{"formula": "Rb₂OsO₄(101)", "sg": "No. 121", "case": "t_film = 10.2 Å", "xc": "r2SCAN", "surface energy per unit area [J/m2]": 0.1}
{"formula": "Lu₂Cu₂In(100)", "sg": "No. 127", "case": "t_film = 10.9 Å", "xc": "PBEsol", "surface energy per unit area [J/m2]": 1.5}
{"formula": "rhombohedral Po(0001)", "case": "t_film = 12.6 Å", "xc": "HSE12", "calculated VBM–CBM gap [eV]": 0.0, "lab value": "bulk Po (β, simple rhombohedral, R-3m): band gap = 0 eV (metallic, no gap)"}
{"formula": "Co2NiCu", "sg": "P3m1", "case": "(11-20) surface, 4.9 Å film", "xc": "SevenNet-0 (machine-learned potential)", "surface energy per unit area [J/m2]": 2.1}
{"formula": "hexagonal LaBr₃", "xc": "r2SCAN", "lattice constant a [Å]": 8.064, "c [Å]": 4.510, "lab value": "a = 7.971, c = 4.522 Å"}
{"formula": "GaAlPSb(010)", "sg": "No. 8", "case": "t_film = 4.1 Å", "xc": "HSE06", "E_vac − E_CBM [eV]": 3.5}
{"formula": "CaRu₂As₂(100)", "sg": "No. 139", "case": "t_film = 6.2 Å", "xc": "HSE06", "remark": "doubtful: it includes the strain energy of another functional's geometry", "surface energy per unit area [J/m2]": 1.6}
{"formula": "MgCu6Si2", "sg": "P4/mmm", "case": "neutral Mg vacancy, 36-atom cell, from the pure elements", "xc": "rev-vdW-DF2", "remark": "doubtful: it includes the strain energy of another functional's geometry", "formation energy E_f [eV]": 1.7}
{"formula": "CuAsF₅", "sg": "No. 15", "xc": "r²SCAN+D4", "remark": "not the ground state; doubtful", "average electron effective mass [m_e]": 2.90}
{"formula": "ordered In₀.₂₅Al₀.₇₅As", "sg": "No. 156", "case": "neutral Al(In), 32-atom supercell, referenced to the pure elements", "xc": "PBEsol", "formation energy E_f [eV]": -0.6}
{"formula": "Y8CP3Se3", "sg": "R-3m", "xc": "HSE06", "DOS near E_F (about ±0.4 eV) [states/eV per atom]": 0.388}
{"formula": "CoAlF6", "sg": "R-3", "case": "(10-10) surface, 4.3 Å film", "xc": "HSE06", "highest spin magnetic moment among all atomic sites [Bohr magnetons]": 3.286}
{"formula": "ordered Ge₂.₅Si₄.₅C", "sg": "No. 25", "case": "neutral V(Si) (site 6 of 6), 32-atom supercell, referenced to the pure elements", "xc": "PBEsol", "formation energy E_f [eV]": 2.6}
{"formula": "hexagonal U₂N₃(0001)", "case": "t_film = 11.3 Å", "xc": "r2SCAN", "magnetization M [Bohr magnetons per atom]": 0.6}
{"formula": "Pt₈ZnIn₅Ga₂", "sg": "No. 38", "xc": "PBEsol", "calculated VBM–CBM gap [eV]": 0.0}
{"formula": "WMoS4", "sg": "Pc", "case": "sheet, 1 layer", "xc": "HSE06+D3", "calculated minimum vertical band gap [eV]": 2.353, "hole effective mass (harmonic mean over directions) [m_e]": 0.434, "lab value": "bulk WMoS4 (alloy, P63/mmc): smallest direct gap = 1.92 eV (80 K, reflectance)"}